First-principles data

HSE06 run on CdPb3S3Se in R3m, with the lattice vectors of CdHg3S3Se (remark: doubtful: a control may not isolate what it is meant to, or may not be quite as described) finished: theoretical bandgap = 0.74 eV
HSE12s+SOC run on In3GaAlSb5 in R3m, +1.5% shear strain between [0001] and [1-100] (remark: doubtful: the gap is so narrow that the bands may be crossed or inverted) finished: theoretical minimum direct energy gap = 0.129 eV
r2SCAN run on Y2TeH4 in R-3m finished: volume = 13.8 Å^3/atom
r2SCAN run on Si6TaWZr in Fmm2 finished: average DOS within approximately ±0.2 eV of the Fermi level = 0.207 states/eV per atom
r2SCAN run on CuAu-ordered CuInS2 in P-4m2, +2% biaxial strain in the (100) plane (remark: doubtful) finished: lowest zone-center optical phonon frequency (negative if imaginary) = 66.67 1/cm
MS-B86bl run on CsKSe in P4/nmm finished: volume = 43.4 Å^3/atom
PBEsol run on KTaO3 in Pm-3m (remark: doubtful: two programs disagree under PBEsol) finished: lowest zone-center optical phonon frequency (negative if imaginary) = 59.24 1/cm
PET-OMat-S (machine-learned potential) run on Be3P2 in P63/mmc finished: volume = 13.7 Å^3/atom
PBEsol run on MoW4Zr in F-43m finished: volume = 17.3 Å^3/atom
DD-RSH-CAM run on Ba2La4O7S in R3m, +3% equibiaxial strain in (0001) finished: theoretical minimum direct energy gap = 5.639 eV
PBEsol run on HfRuSn in F-43m finished: lowest zone-center optical phonon frequency (negative if imaginary) = 145.9 1/cm
MACE-MPA-0 (machine-learned potential) run on Pb4Se5TeZn2 in P-3m1 finished: bulk modulus K = 48 GPa
PET-OMAD-S (machine-learned potential) run on HgP4Sn2Zn in I-4 finished: bulk modulus K = 68 GPa
PBEsol run on Hg4Mg2SSe5 in Cm (remark: doubtful: it relaxed to a cell whose proportions differ from the given one's by over 8%) finished: bulk modulus K = 51 GPa
vdW-DF2 run on Ag6In in C2/m finished: volume = 21.0 Å^3/atom
GW (G0W0 from r2SCAN) run on Al4As3Bi in P-43m, with the lattice vectors of Ga4As3Bi finished: theoretical minimum direct energy gap = 1.140 eV
MACE-MPA-0 (machine-learned potential) run on Au3Zr2 in P4/nmm finished: lowest zone-center optical phonon frequency (negative if imaginary) = 41.81 1/cm
r2SCAN run on zircon-type LuVO4 in I41/amd, -1.2% uniaxial strain along [001] finished: cell parameter a = 7.040 Å, unit-cell parameter c = 6.140 Å, volumetric mass density = 6.327 g/cm^3, mean distance to the closest neighbouring atom = 1.794 Å, smallest first-neighbour distance of oxygen = 1.703 Å, maximum first-shell O–neighbour separation r_max = 1.703 Å; vs observed: LuVO4 (zircon-type, I41/amd): density = 6.266 g/cm³ (single crystal, 296 K, X-ray density, single-crystal X-ray diffraction); unstrained LuVO4 (zircon type, I41/amd): a = 7.024, c = 6.232 Å
r2SCAN run on Ba2ClN in R-3m finished: volume = 27.8 Å^3/atom
PBEsol run on In3GaAsP3 in R3m finished: lowest zone-center optical phonon frequency (negative if imaginary) = 38.28 1/cm, direction-averaged lattice contribution to the thermal conductivity at 300 K = 17.84 W m-1 K-1, κL perpendicular to c at 300 K = 19.78 W m-1 K-1, mean phonon thermal conductivity κph at 300 K, excluding phonon-isotope scattering = 17.95 W m-1 K-1
PBEsol run on MnO in Cmc21, -3% (001) biaxial strain, out-of-plane dimension fixed (remark: doubtful: it relaxed to a cell whose proportions differ from the given one's by over 8%) finished: net magnetic moment μ = 0.00 μ_B/atom
RPA@PBEsol run on Cu3V in Pm-3m (remark: doubtful: it includes the strain energy of another functional's geometry) finished: formation energy from the elements = 0.24 eV per atom
rSCAN run on AgGaY in P-6m2 (remark: doubtful: it includes the strain energy of another functional's geometry) finished: formation energy from the elements = -0.58 eV per atom
PET-OMat-S (machine-learned potential) run on Cu4PdSr in P-6m2 finished: bulk modulus K = 87 GPa
PBEsol run on ScAlN2 in I41/amd, at 8 GPa (remark: without LO-TO splitting) finished: highest phonon wavenumber at q = 0 (without LO–TO splitting) = 658 1/cm
MS-PBEl run on MgHfSe3 in R-3 finished: reciprocal of the direction-averaged inverse hole effective mass = 0.420 m_0
LDA run on Pt3Ti in I4/mmm finished: volume = 14.5 Å^3/atom; vs observed: Pt3Ti (P-3m1): volume = 14.61 Å³/atom (diffraction)
rVV10 run on S5Te3Ti4 in P3m1 finished: volume = 23.0 Å^3/atom
LDA (VWN) run on BiCaZn in I4/mmm finished: average DOS within approximately ±0.2 eV of the Fermi level = 0.309 states/eV per atom
PBEsol run on BrO4Sc3 in P4/mmm finished: lowest zone-center optical phonon frequency (negative if imaginary) = -58.03 1/cm, mean high-frequency relative permittivity = 5.071, n_avg (long-wavelength limit, mean over directions) = 2.252, birefringence Δn (ne − no) = -0.280
PBEsol run on AgAl3 in Pmmm finished: average DOS within approximately ±0.2 eV of the Fermi level = 0.325 states/eV per atom, direction-averaged Drude plasma frequency = 9.372 eV, direction-averaged ρλ = 7.516 10⁻¹⁶ Ω m²
PBEsol run on Zn4STe3 in Cm (remark: without LO-TO splitting) finished: highest phonon wavenumber at q = 0 (without LO–TO splitting) = 294 1/cm